Calculated properties

CaV2O6 (P-31m) was studied in LAK, where its theoretical band gap equals 2.12 eV.

Experimentally, AgAlO2 (R-3m) has an optical gap of 3.6 eV (powder, diffuse reflectance). delafossite AgAlO2 (R-3m) was studied in MN12-SX, where its theoretical band gap equals 2.97 eV.

Within DFT (LDA), Ge3Sc2Se3Te3 (R3m) (+3.6% biaxial strain in the (0001) plane) is found to have a theoretical band gap of 0.00 eV.

When unstrained TeO3 (R-3c) is measured, the optical gap is 3.1 eV (at an unstated temperature, by diffuse reflectance). beta-TeO3 (-2.4% uniaxial deformation along [0001]) was studied in TPSSh, where its theoretical band gap equals 2.63 eV.

Within DFT-HSE06, B3AlNAs3 (P3m1) is found to have a theoretical band gap of 0.00 eV.

Cs2YScSe4 (P-3m1) was studied in GLLB-SC, where its theoretical band gap equals 3.30 eV.

Within DD-PBE0, CaTiSeO6 (P312) is found to have a theoretical band gap of 4.22 eV.

Within mBEEF, Fe3CoNi8 (Cmmm) is found to have a theoretical band gap of 0.00 eV.

Within DFT-HSE06, VBSbO (P4/nmm) (on the lattice of VBAsO) is found to have a theoretical band gap of 0.00 eV.

When Ga2Te5 (I4/m) is measured, the smallest direct gap is 1.36 eV (film, optical absorption corrected for scattering). Within PBEsol+D3(BJ), Ga2Te5 (Cmc21) is found to have a theoretical band gap of 0.77 eV.

PbCd2SSe2 (Cm) (same cell size and shape as HgCd2SSe2) was studied in DD-RSH-CAM, where its theoretical band gap equals 2.31 eV.

Within MS0, YLuN2 (P-3m1) (biaxially strained by -1.2% in the (0001) plane) is found to have a theoretical band gap of 0.29 eV.

Within rev-vdW-DF2, ScAs3Se4Te2 (Cm) is found to have a theoretical band gap of 0.30 eV.

In the lab, CuFeS2 (chalcopyrite, I-42d) shows a band gap of 0.53 eV (298 K). Within DFT-PBEsol, CuFeS2 (P-4m2) (remark: doubtful) is found to have a theoretical band gap of 0.00 eV.

Within DFT-HSE06, Cu4Hg2SiGeS4Se4 (P1) (pressurized to 8 GPa) is found to have a theoretical band gap of 1.32 eV.

Pt2SiGe2 (R3m) was studied in DFT-HSE06, where its theoretical band gap equals 0.00 eV.